DFT results

Calculations on cubic IrPt3Sn8 in Pm-3m with HSE06 yield an enthalpy of formation of -0.50 eV atom⁻¹. Calculations on MgScYAl in F-43m with PBEsol yield a density of 3.464 g/cc, a nearest-neighbor distance averaged over all atoms of 3.066 Å, a lattice parameter along the a axis of 7.081 Å and an average distance from the Sc site to its 8 nearest neighbors of 3.066 Å. Calculations on orthorhombic Sc4Zn3CuSn4 in Imm2 with LDA (remark: doubtful: it includes the strain energy of another functional's geometry) yield an enthalpy of formation of -0.50 eV atom⁻¹. Calculations on VSe2 in R3m (at 4 GPa) with LDA yield a net spin moment of 0.07 μ_B/atom. When B (amorphous) is measured, the smallest direct gap is 1.38 eV (film, from spectral dependence of imaginary permittivity, optical constants). With r2SCAN, we obtain for alpha-rhombohedral B (ε_[11-20] = +2.25%, uniaxial) a calculated direct gap Eg,dir of 2.241 eV. Calculations on YRh3B2 in P6/mmm with HSE06 yield a DOS near EF (about ±0.2 eV) of 0.336 states/eV per atom. With mBEEF, we obtain for CsTlSnCl5Br in Imm2 (remark: doubtful) a directionally averaged hole effective mass (harmonic mean) of 1.744 m_0. Calculations on tetragonal ScZr2MgN in P4/mmm (+2.4% biaxial strain parallel to (001), zero out-of-plane strain) with r2SCAN (remark: without LO-TO splitting) yield a top zone-centre optical mode of 502 cm^-1. With PBEsol, we obtain for triclinic Zn4Si3GeN8 in P1 (under 1.5 GPa pressure) a static dielectric constant ε0 of 9.8. With PBEsol, we obtain for tetragonal Al4N2PAs in I-42m a volume of 15.2 Å3/atom. Calculations on Al4Se3SH4 in P1 with rVV10 (remark: doubtful) yield a directionally averaged hole effective mass (harmonic mean) of 2.122 m_0. Calculations on monoclinic Ba2CaSnTe4 in P2/m with LDA yield an enthalpy of formation of -1.34 eV atom⁻¹. With MACE-MPA-0 (machine-learned potential), we obtain for tetragonal Ba2IBr3 in P-4m2 a volume of 42.0 Å3/atom. Calculations on cubic CaYCuGa in F-43m with HSE06 yield a K0 of 54 GPa. As measured, AlN (F-43m) has a highest zone-centre phonon of 646 cm⁻¹ (film, infrared spectroscopic ellipsometry). Calculations on rhombohedral AlN in R3m (ε_[0001] = +1.6%, uniaxial) with r2SCAN (remark: without LO-TO splitting) yield a top zone-centre optical mode of 858 cm^-1. With PBEsol, we obtain for tetragonal CuGa3Sb2Te2 in P-4m2 an enthalpy of formation of -0.17 eV atom⁻¹.